Simulation summary

Within PET-OMAD-S (machine-learned potential), InAl₂NAs₂ [P3m1] ((0001) in-plane biaxial strain of +3%, no out-of-plane cell relaxation) is found to have a strain energy of 20.09 meV per atom and an avg. in-plane stress (+ = tension) of 4.992 GPa.
AlB2-type ZrB₂ [P6/mmm] (+3% shear deformation between [0001] and [11̄00]) was studied in DFT-PBEsol (remark: without LO-TO splitting), where its highest-frequency Γ mode without LO–TO splitting equals 786 cm⁻¹.
Within BEEF-vdW, HfCo₂B₂ [I4/mmm] (remark: without LO-TO splitting) is found to have a highest-frequency Γ mode without LO–TO splitting of 563 cm⁻¹.
TiNbSi4C6 [Pmm2] was studied in DFT-PBEsol, where its frequency of the lowest Γ-point optical mode (negative values denote imaginary frequencies) equals 98.57 cm⁻¹.
InGa₂BSb₃P [Cm] ((010) in-plane biaxial strain of +1%) was studied in DFT-PBEsol (remark: without LO-TO splitting), where its highest-frequency Γ mode without LO–TO splitting equals 576 cm⁻¹.
Within PET-OMat-S+D3(BJ) (machine-learned potential), BaTiP₂S₈ [P3̄] is found to have a formation energy of -0.93 eV per atom.
Within rSCAN, zincblende CoN is found to have a density of electronic states g(E) within roughly 0.2 eV on either side of the Fermi level of 0.716 states/eV per atom and an average Fermi velocity of 5.016 10⁵ m/s.
Ba₂CaF₆ [Immm] (using the Ba₂PbF₆ cell parameters) was studied in HSE06+BSE, where its exciton binding energy (lowest direct state) equals 1.216 eV, its first bright exciton energy E_X equals 7.187 eV and its n at 589 nm including e–h interaction equals 1.540.
Si₃Se₄ [Pbam] (uniaxial [010] strain of -1.6%) was studied in DFT-r2SCAN, where its d_max from Si to its first coordination shell equals 2.953 angstrom and its average transverse strain equals -0.676 %.
Ti₂RhPtZn₂ [P6̄m2] was studied in DFT-PBEsol, where its density of electronic states g(E) within roughly 0.2 eV on either side of the Fermi level equals 0.849 states/eV per atom, its shear modulus (VRH average) equals 51.23 GPa, its Hill Young's modulus E_H equals 140.2 GPa, its elastic stiffness coefficient c11 equals 291.3 GPa, its elastic stiffness coefficient c12 equals 172.7 GPa and its elastic stiffness coefficient c13 equals 95.79 GPa.
Within DFT-PBEsol, MgIn₂GeN₄ [I4̄2m] ((100) in-plane biaxial strain of -0.5%) is found to have a cell volume per atom of 13.5 Å³/atom.
Within DFT-r2SCAN, B₃PAsSb [P3m1] is found to have an effective mass of electrons of 0.30 mₑ.
Ga₂Al₄Sb₃As₃ [Pmm2] was studied in DFT-r2SCAN, where its effective mass of electrons equals 0.17 mₑ.
Within r2SCAN+D3(BJ)-ATM, Lu₃ScSe₃O₄ [Amm2] (remark: doubtful: the k-mesh, or the interpolation on it, may be too coarse) is found to have an effective mass of electrons of 0.09 mₑ.
Within MACE-MPA-0 (machine-learned potential), Ta₂RuAl₃ [P6₃/mmc] is found to have a formation energy of -0.45 eV per atom.
Within WC, WRu₃ [P6₃/mmc] is found to have a density of electronic states g(E) within roughly 0.2 eV on either side of the Fermi level of 1.053 states/eV per atom.
Within DFT-PBEsol, Nb₂W₃Mo₄ [P3̄m1] ((0001) in-plane biaxial strain of -1%) (remark: without LO-TO splitting) is found to have a highest-frequency Γ mode without LO–TO splitting of 262 cm⁻¹.
Experimentally, VFe (Pm-3m) has a net moment of 0.41 μB/atom (roughly). VFe [P2₁/m] was studied in revTPSS (remark: not the ground state), where its net spin moment equals 0.66 μB/atom.
Cu2STe [P-4m2] (+2.4% biaxial strain in the (100) plane) was studied in DFT-PBEsol, where its bulk resistivity at room temperature equals 27.6 uOhm cm.
zinc-blende BeS [F-43m] (+1.5% biaxial strain in the (001) plane) was studied in PET-OMat-S (machine-learned potential), where its strain energy equals 3.271 meV per atom and its avg. in-plane stress (+ = tension) equals 2.405 GPa.
Within DFT-PBEsol, Li₃TaTe₄ [P4̄3m] is found to have a formation energy of -0.58 eV per atom.
Within DFT-PBEsol, MoAgPt [I4mm] (using the MoRhPt cell parameters) (remark: doubtful) is found to have a Drude plasma energy ħω_p along the c axis of 4.676 eV.
Hf4Zr2TiCrN4 [Imm2] was studied in DFT (LDA), where its density of electronic states g(E) within roughly 0.4 eV on either side of the Fermi level equals 0.635 states/eV per atom and its largest local spin magnetic moment μ_spin equals 0.002 μB.
Within PBEsol0+SOC, Cu₂GaAlS₃Se [P1] (using the Cu₂InAlS₃Se cell parameters) is found to have a calculated E_gap of 2.83 eV.